We ran HSE06 on GaBAs2 [R3m] (+1.5% uniaxial strain along [0001]) and found that its calculated band gap is 0.83 eV. We ran PET-OMat-S+D3(BJ) (machine-learned potential) on YScIn2N4 [R3m] and found that its volume is 12.7 Å³/atom. When NbVN2 [P-6m2] is calculated with PBEsol, the density of states within about 0.2 eV of the Fermi level is 0.307 states/eV per atom, the mean Fermi velocity is 3.266 10⁵ m/s, the Drude plasma energy (mean over directions) is 3.157 eV, the Drude plasma energy (in the basal plane) is 3.045 eV, the Drude plasma energy (along c) is 3.370 eV and the resistivity times mean free path, ρλ (mean over directions) is 18.28 10⁻¹⁶ Ω m². When α-LiAlO2 [#166] (at a pressure of 4.5 GPa) is calculated with PET-MAD-S 1.6 (machine-learned potential), the mean lattice thermal conductivity at 300 K is 31.93 W/(m K), the lattice thermal conductivity across the c axis at 300 K is 41.08 W/(m K), the lattice thermal conductivity along the c axis at 300 K is 13.62 W/(m K) and the mean lattice thermal conductivity at 300 K with a single isotope of each element is 33.87 W/(m K). Experiment gives LiAlO2 (P41212) at ambient pressure a thermal conductivity of 13.5 W/(m K) (300 K, experimental value quoted from Ortiz et al.).